Computed values

compound, space group, case, theory, remark, result, measured
PdPtSe2, C2/m, -, PBE+D3(BJ), -, density 10.01 g cm⁻³; mean nearest-neighbor separation 2.439 Å; unit-cell edge length a 12.74 Å; lattice constant b 3.743 Å; unit-cell parameter c 6.486 Å; conventional unit-cell parameter β 99.66 °, -
vacancy-ordered double perovskite Cs2PdBr6, -, -, GGA-PBEsol, -, density 4.787 g cm⁻³; mean nearest-neighbor separation 2.756 Å; unit-cell edge length a 10.57 Å; first-shell ⟨d⟩ at the Br site 2.474 Å, a = 10.62 Å
Hg2SSe, Cc, -, GGA-PBEsol, -, density 7.806 g cm⁻³; mean nearest-neighbor separation 2.579 Å; unit-cell edge length a 8.513 Å; lattice constant b 14.73 Å; unit-cell parameter c 8.149 Å; conventional unit-cell parameter β 121.5 °, -
InAsF4, "Cmmm, orthorhombic", -, GGA-PBEsol, -, "density 4.067 g cm⁻³; mean nearest-neighbor separation 2.141 Å; unit-cell edge length a 8.081 Å; lattice constant b 8.146 Å; unit-cell parameter c 3.296 Å; ⟨dNN⟩ (In site, 6-fold coordination) 2.675 Å", -
Pb2SSe, Pmmn, -, GGA-PBE, -, "density 7.634 g cm⁻³; mean nearest-neighbor separation 3.019 Å; unit-cell edge length a 4.313 Å; lattice constant b 6.137 Å; unit-cell parameter c 8.637 Å; ⟨dNN⟩ (Pb site, 6-fold coordination) 3.058 Å", -
SnSbF, "P-6m2, hexagonal", -, PBE+D3(BJ), -, "density 7.083 g cm⁻³; mean nearest-neighbor separation 2.817 Å; unit-cell edge length a 4.607 Å; unit-cell parameter c 3.310 Å; ⟨dNN⟩ (Sb site, 3-fold coordination) 3.133 Å", -
InLiS, "P4/mmm, tetragonal", -, GGA-PBE, -, "density 3.814 g cm⁻³; mean nearest-neighbor separation 2.559 Å; unit-cell edge length a 3.551 Å; unit-cell parameter c 5.309 Å; ⟨dNN⟩ (S site, 6-fold coordination) 2.559 Å", -
cubic Mn3Ga, Fm-3m, -, GGA-PBEsol, not the ground state, "density 8.635 g cm⁻³; mean nearest-neighbor separation 2.447 Å; unit-cell edge length a 5.651 Å; ⟨dNN⟩ (Mn site, 8-fold coordination) 2.447 Å", "Mn3Ga (D0_3, Fm-3m): a = 5.91 Å (cubic, out-of-plane parameter, film on V (001)); Mn3Ga (tetragonal, I4/mmm): density = 7184 kg/m³ (300 K, from X-ray cell)"
PbCdSe2, "P3m1, trigonal", -, GGA-PBE, -, density 5.712 g cm⁻³; mean nearest-neighbor separation 2.757 Å; unit-cell edge length a 4.429 Å; unit-cell parameter c 8.171 Å; first-shell ⟨d⟩ at the Se site 2.789 Å, -
SnZr2WTe8, P3m1, -, rev-vdW-DF2, -, "density 7.164 g cm⁻³; mean nearest-neighbor separation 2.880 Å; unit-cell edge length a 3.899 Å; unit-cell parameter c 26.51 Å; ⟨dNN⟩ (Te site, 3-fold coordination) 2.882 Å", -
YGa3N4, "Pm-3m, cubic", -, GGA-PBEsol, -, "density 6.640 g cm⁻³; mean nearest-neighbor separation 2.229 Å; unit-cell edge length a 4.457 Å; ⟨dNN⟩ (Ga site, 6-fold coordination) 2.229 Å", -
Sr3ZrSn2O9, Cmmm, -, GGA-PBE, -, "density 5.767 g cm⁻³; mean nearest-neighbor separation 2.220 Å; unit-cell edge length a 5.834 Å; lattice constant b 17.50 Å; unit-cell parameter c 4.147 Å; ⟨dNN⟩ (Sr site, 12-fold coordination) 2.923 Å", -
Lu2O2S, "P-3m1, trigonal", -, GGA-PBE, -, "density 8.725 g cm⁻³; mean nearest-neighbor separation 2.351 Å; unit-cell edge length a 3.733 Å; unit-cell parameter c 6.529 Å; ⟨dNN⟩ (Lu site, 4-fold coordination) 2.241 Å", "density = 8.9 g/cm³, a = 3.708 Å (powder XRD)"
CoSiH3, "Cmcm, orthorhombic", under an applied pressure of 4 GPa, rVV10, -, "density 3.930 g cm⁻³; mean nearest-neighbor separation 1.402 Å; ⟨dNN⟩ (Si site, 3-fold coordination) 2.345 Å", -
Al2Co, "P-3m1, trigonal", -, GGA-PBEsol, -, "density 4.908 g cm⁻³; mean nearest-neighbor separation 2.450 Å; unit-cell edge length a 4.035 Å; unit-cell parameter c 2.709 Å; ⟨dNN⟩ (Co site, 14-fold coordination) 2.739 Å", -
TaReS4, "P-6m2, hexagonal", -, PBE+D3(BJ), -, "density 7.666 g cm⁻³; mean nearest-neighbor separation 2.425 Å; unit-cell edge length a 3.262 Å; unit-cell parameter c 11.64 Å; ⟨dNN⟩ (Re site, 6-fold coordination) 2.394 Å", -
Sc2AlAs3, "Immm, orthorhombic", -, GGA-PBE, -, "density 4.693 g cm⁻³; mean nearest-neighbor separation 2.678 Å; unit-cell edge length a 3.830 Å; lattice constant b 5.491 Å; unit-cell parameter c 11.50 Å; ⟨dNN⟩ (As site, 6-fold coordination) 2.722 Å", -
Li2AgAl, F-43m, -, GGA-PBEsol, -, "density 4.092 g cm⁻³; mean nearest-neighbor separation 2.696 Å; unit-cell edge length a 6.227 Å; ⟨dNN⟩ (Al site, 8-fold coordination) 2.696 Å", a = 6.35 Å
ScTi3Al12, "P4mm, tetragonal", -, GGA-PBE, -, "density 3.274 g cm⁻³; mean nearest-neighbor separation 2.780 Å; unit-cell edge length a 3.936 Å; unit-cell parameter c 16.78 Å; ⟨dNN⟩ (Ti site, 12-fold coordination) 2.834 Å", -
VSiC2, "P63mc, hexagonal", -, GGA-PBE, -, "density 3.844 g cm⁻³; mean nearest-neighbor separation 1.918 Å; unit-cell edge length a 3.116 Å; unit-cell parameter c 10.59 Å; ⟨dNN⟩ (V site, 4-fold coordination) 1.967 Å", -
WGeSi, Fdd2, -, r²SCAN, -, "density 11.07 g cm⁻³; mean nearest-neighbor separation 2.628 Å; unit-cell edge length a 4.661 Å; lattice constant b 9.062 Å; unit-cell parameter c 8.083 Å; ⟨dNN⟩ (W site, 10-fold coordination) 2.672 Å", -
FeMnB2, "I-4m2, tetragonal", -, GGA-PBEsol, -, "density 6.943 g cm⁻³; mean nearest-neighbor separation 1.959 Å; unit-cell edge length a 2.905 Å; unit-cell parameter c 15.01 Å; ⟨dNN⟩ (Mn site, 7-fold coordination) 2.142 Å", -
MgSnO2, P4mm, -, rev-vdW-DF2, -, "density 4.046 g cm⁻³; mean nearest-neighbor separation 2.056 Å; unit-cell edge length a 3.868 Å; unit-cell parameter c 4.800 Å; ⟨dNN⟩ (Mg site, 4-fold coordination) 2.000 Å", -
Sn5C3, "P-43m, cubic", -, GGA-PBE, -, "density 6.264 g cm⁻³; mean nearest-neighbor separation 2.352 Å; unit-cell edge length a 5.506 Å; ⟨dNN⟩ (Sn site, 4-fold coordination) 2.443 Å", -
Hg3ZnSe4, P3m1, -, GGA-PBEsol, -, "density 7.466 g cm⁻³; mean nearest-neighbor separation 2.581 Å; unit-cell edge length a 4.244 Å; unit-cell parameter c 14.02 Å; ⟨dNN⟩ (Hg site, 4-fold coordination) 2.642 Å", -
ordered Mg0.375Cd0.625O, "Pm, monoclinic", -, LDA, -, density 5.611 g cm⁻³; mean nearest-neighbor separation 2.055 Å; unit-cell edge length a 5.943 Å; lattice constant b 3.413 Å; unit-cell parameter c 11.13 Å; conventional unit-cell parameter β 90.02 °, -
zinc-blende GaP, F-43m, -, GGA-PBE, -, density 4.012 g cm⁻³; mean nearest-neighbor separation 2.383 Å; unit-cell edge length a 5.504 Å; d_min(Ga–any atom) 2.383 Å, "density = 4.138 g/cm³ (zinc blende), a = 5.45 Å (300 K)"
ordered W0.5Mo0.5PCl, "P-6m2, hexagonal", -, PBE+D3(BJ), -, "density 6.709 g cm⁻³; mean nearest-neighbor separation 2.494 Å; unit-cell edge length a 3.031 Å; unit-cell parameter c 12.84 Å; ⟨dNN⟩ (Cl site, 3-fold coordination) 2.507 Å", -
MgCuGaAl3O8, "R3m, rhombohedral", -, GGA-PBEsol, -, "density 4.477 g cm⁻³; mean nearest-neighbor separation 1.928 Å; unit-cell edge length a 5.740 Å; unit-cell parameter c 14.29 Å; ⟨dNN⟩ (Cu site, 4-fold coordination) 1.959 Å", -
ordered AgLiTa1.5Nb0.5O6, "R3, rhombohedral", -, GGA-PBEsol, -, "density 7.694 g cm⁻³; mean nearest-neighbor separation 1.988 Å; unit-cell edge length a 5.340 Å; unit-cell parameter c 27.73 Å; ⟨dNN⟩ (Ag site, 6-fold coordination) 2.513 Å", -
MnNiO2, P3m1, -, GGA-PBE, -, "density 6.029 g cm⁻³; mean nearest-neighbor separation 2.136 Å; unit-cell edge length a 3.093 Å; unit-cell parameter c 14.52 Å; ⟨dNN⟩ (Mn site, 6-fold coordination) 2.168 Å", -
Ge5C, "P3m1, trigonal", -, GGA-PBEsol, -, "density 5.396 g cm⁻³; mean nearest-neighbor separation 2.230 Å; unit-cell edge length a 3.774 Å; unit-cell parameter c 9.359 Å; ⟨dNN⟩ (C site, 4-fold coordination) 2.184 Å", -